Calculated properties

| Compound | Symmetry | Case | Method | Remark | net magnetization [Bohr magnetons per atom] | experiment |
|---|---|---|---|---|---|---|
| Fe2PtNi intermetallic | Pmmm | (1 1 0)-oriented surface, slab thickness = 8.5 Å | optB88-vdW | - | 1.67 | - |
| TaNb5Fe7 intermetallic | R3m | - | GGA-PBE | - | 0.66 | - |
| MnP-type CoAs | - | - | r2SCAN+rVV10 | - | 0.16 | - |
| cobalt nickel boride (CoNiB) | Ima2 | (0 1 0)-oriented surface, slab thickness = 7.4 Å | GGA-PBEsol | - | 0.24 | - |
| L12 FePt3 | Pm-3m | - | BLYP | - | 1.07 | Fe0.25Pt0.75 (alloy, Fm-3m): saturation moment per atom = 0.94 μB (4.2 K, magnetization) |
| CoPt3Pd8Ni4 intermetallic | R3m | - | GGA-PBEsol | doubtful | 0.40 | - |
| Th2FeReB8 | Amm2 | - | GGA-PBEsol | - | 0.10 | - |
| H2NiO2 | P-3m1 | - | HSE03 | - | 0.40 | - |
| CoCu2 intermetallic | C2/m | - | GGA-PBEsol | - | 0.51 | - |
| Heusler AlAu2Mn | - | - | GGA-PBE | - | 0.97 | saturation moment per atom = 1.05 μB (L2_1) |
| iron boride (FeB) | Pnma | (0 0 1)-oriented surface, slab thickness = 5.9 Å | GGA-PBEsol | - | 0.88 | - |
| yttrium manganese arsenide (YMnAs2) | P4/nmm | (1 0 0)-oriented surface, slab thickness = 5.8 Å | GGA-PBE | - | 0.54 | - |
| Co2Ni intermetallic | P-3m1 | (0001)-oriented surface, slab thickness = 18.0 Å | GGA-PBEsol | - | 1.30 | - |
| Bi2MnSe2Te2 | R3m | two-dimensional (2D) nanosheet, 2 ML | vdW-DF | - | 0.71 | - |
| Fe3Co intermetallic | Pmma | - | LDA | - | 2.18 | Fe0.75Co0.25 (alloy, Im-3m): saturation moment per atom = 2.45 μB (magnetization) |
| TiAu3 intermetallic | I4/mmm | (1 0 0)-oriented surface, slab thickness = 8.5 Å | GGA-PBE | - | 0.08 | - |
| V2MnFe intermetallic | P4/mmm | (1 1 0)-oriented surface, slab thickness = 8.0 Å | GGA-PBEsol | - | 0.07 | - |
| thorium cobalt arsenide (ThCo2As2) | - | film with its surfaces parallel to the (100) planes, film thickness ~8 Å, plane indexed on the ordered lattice, Ru replacing the outermost Co atoms | GGA-PBEsol | - | 0.03 | - |
| Fe4Pt5Ni7 | Cmm2 | - | r²SCAN | - | 1.29 | - |
| zirconium vanadium sulfide (ZrVS4) | - | two-dimensional (2D) nanosheet | r²SCAN | - | 0.17 | - |
| titanium silicide (TiSi) | - | film with its surfaces parallel to the (001) planes, approximately 10 Å thick, with Al on the outermost Si sites | LDA | - | 0.08 | - |
| hexagonal CoBaO3 | - | - | LDA+U | - | 0.20 | - |
| CuCrSe2 | R3m | - | LDA | - | 0.73 | - |
| RuFe2Ni | P4/mmm | (110) surface, 6.3 Å film | GGA-PBE | - | 1.84 | - |